Simulation summary

- rhombohedral BaCdO2 (#166): r2SCAN volume 16.6 Å³/atom; vs measured: BaCdO2 (Pnma): volume = 16.86 Å³/atom (diffraction)